| crystal | symmetry | case | functional | remark | result | experiment |
|---|---|---|---|---|---|---|
| Sr3Ir2S7 | C2/m, no. 12 | - | PET-OMat-S (machine-learned potential) | without LO-TO splitting | highest phonon wavenumber at q = 0 (without LO–TO splitting) 377 cm⁻¹ | - |
| Sr2ZrTiO6 | I4/m, no. 87 | shear strain of +5.4% between the [100] and [001] directions | WC | - | calculated bandgap energy 2.54 eV | - |
| Co10NiCu | P3m1, no. 156 | (0001) in-plane biaxial strain of -0.8% | PBE | doubtful | net magnetic moment μ 1.43 μB per atom | - |
| La2TiGaO6 | P4/mmm, no. 123 | 5 GPa | PBEsol | doubtful | spin polarisation near the Fermi level 52.42 % | - |
| Ti2SiO6 | C2 | -3% uniaxial strain along [001] | rigid-ion Morse (force field) | - | E_strain 1.697 meV per atom; uniaxial stress (tension positive) -1.121 GPa | - |
| VTaO4 | I41md, no. 109 | - | revTPSS | - | net magnetic moment μ 0.33 μB per atom | - |
| zinc-blende cadmium sulfide | - | - | PBEsol | - | calculated bandgap energy 0.90 eV | band gap 2.4 eV (zincblende, 300 K, direct) |
| WS2 (tungsten disulfide) | Pa-3, no. 205 | - | rev-vdW-DF2 | - | volume 17.1 A^3/atom | WS2 (R3m): volume 17.74 Å³/atom (diffraction) |
| 1T-titanium diselenide | P-3m1, no. 164 | (0001) in-plane biaxial strain of +1.6% | PBEsol | - | density of states within about 0.2 eV of the Fermi energy 0.304 states/eV per atom; Fermi velocity averaged over the Fermi surface 3.608 10⁵ m/s | - |
| Ga2AlAs3 | Imm2 | -1.5% biaxial strain in the (001) plane | HSE06@PBE | - | calculated minimum direct band gap 1.784 eV | - |
| Sr2CaTi3O9 | P4/mmm, no. 123 | 4.5 GPa | r2SCAN | - | average electron effective mass 0.58 mₑ | - |
| Ta (tantalum) | Im-3m, no. 229 | 10 GPa | PBE | - | cell parameter a 3.264 angstrom; crystallographic density Dx 17.28 g/cm^3; mean NN distance 2.827 angstrom; shortest center-to-vertex distance in the Ta coordination polyhedron 2.827 angstrom; longest Ta–X distance (X = first-shell neighbor) 2.827 angstrom; volumetric change -4.578 % | Ta (Im-3m) at ambient pressure: density 16.6 g/cm³ (bulk); Ta (cubic, Im-3m) at ambient pressure: a = 3.3 Å |
| LiNiGa2 | Fm-3m, no. 225 | - | PBEsol | - | density of states within about 0.2 eV of the Fermi energy 0.242 states/eV per atom; Fermi velocity averaged over the Fermi surface 9.774 10⁵ m/s | - |
| PbNi2O3 | Cmmm, no. 65 | - | MACE-MPA-0 (machine-learned potential) | doubtful: it relaxed to a cell whose proportions differ from the given one's by over 8% | lowest zone-centre optic mode frequency (negative when imaginary) -117.2 cm⁻¹ | - |
| Ga2Se2Te | - | sheet | LDA | - | density of states within about 0.2 eV of the Fermi energy 0.286 states/eV per atom | - |
| CaPd5 | P6/mmm, no. 191 | constrained to the SrPd5 lattice | PET-OMAD-S (machine-learned potential) | without LO-TO splitting | highest phonon wavenumber at q = 0 (without LO–TO splitting) 253 cm⁻¹ | - |
| In4SbAs3 | P3m1, no. 156 | under biaxial strain of +1.6% in the (0001) plane, other dimensions fixed | PBE | - | E_strain 5.144 meV per atom; avg. in-plane stress (+ = tension) 1.568 GPa | - |
| SnGeC14 | Amm2 | - | GFN1-xTB (tight binding) | - | bulk modulus K 374 GPa | - |
| Sb2STe2 | C2/m | - | PBE+D3(BJ) | - | cell parameter a 19.95 angstrom; b 4.144 angstrom; c lattice constant 7.120 angstrom; crystallographic density Dx 6.017 g/cm^3; mean NN distance 2.822 angstrom; angle β between the conventional lattice vectors a and c 95.45 deg | - |
| In5GaP6 | P3m1 | +1.5% uniaxial strain along [0001] | SCAN | - | average electron effective mass 0.08 mₑ | - |
| cubic germanium selenide | - | - | rSCAN | - | volume 22.1 A^3/atom | GeSe (Pnma): volume 22.57 Å³/atom (diffraction) |
| MoSSe | P-3m1, no. 164 | - | HSE06@PBE | - | calculated bandgap energy 1.03 eV | MoSSe (P3m1): optical gap 1.68 eV (film, 1 layer, photoluminescence) |
| Al3P2As | P3m1, no. 156 | - | PBE | without LO-TO splitting | highest phonon wavenumber at q = 0 (without LO–TO splitting) 455 cm⁻¹ | - |
| demicheleite-(I) (bismuth sulfoiodide) | Pnma, no. 62 | -1.5% [100] uniaxial strain | rev-vdW-DF2 | - | E_strain 0.781 meV per atom; uniaxial stress (tension positive) -0.516 GPa | - |